Crystal	Space group	Case	Theory	Remark	Result	expt.
Cu4 Li1 Th1	#186	-	r²SCAN	-	net magnetic moment μ 0.00 μB per atom	-
Ag1 Al1 Cl4(001) surface	#65	-	r²SCAN	perhaps lowered by a distortion	E_surf 0.11 J/m2	-
Bi1 K1 Mg1	#62	-	HSE06	-	calculated direct gap E_g^dir 0.69 eV; calculated E_g (with SOC) 0.09 eV	Bi1 K1 Mg1 (P4/nmm): band gap = 0.02 eV (single crystal, 5.2 K, scanning tunnelling spectroscopy)
Cu3 Nd3 Sb4	#166	-	r²SCAN+rVV10	4f moments left out	net magnetic moment μ 0.00 μB per atom	-
Mo1 Ru1 V2(221) surface	#225	-	r²SCAN+rVV10	-	WF 4.11 eV	-
Ca7 Mn1 O32 Ta1 W7(001) surface	#1	on: anion	r²SCAN+U+rVV10	-	adsorption energy of atomic hydrogen on a surface anion -1.83 eV	-
anatase TiO2	-	-	r²SCAN+rVV10	-	E_f -3.37 eV per atom	formation enthalpy = -939.7 kJ/mol (anatase, 298 K)
Hf5N4	I4/m	-	r²SCAN	-	cell volume per atom 12.8 Å^3/atom	-
Mo1 O48 Te12 W3(1-10) surface	#2	a different cut	r²SCAN	may be polar	E_surf 1.31 J/m2	-
B4 Ti3	#71	-	r²SCAN	-	net magnetic moment μ 0.00 μB per atom	-
warwickite MgScO(BO3)	-	-	r²SCAN+rVV10	-	cell volume per atom 10.1 Å^3/atom	-
Th3ZrO8	Pm-3m	-	r²SCAN	-	modulus of rigidity (G) 87 GPa; E-modulus 230 GPa	-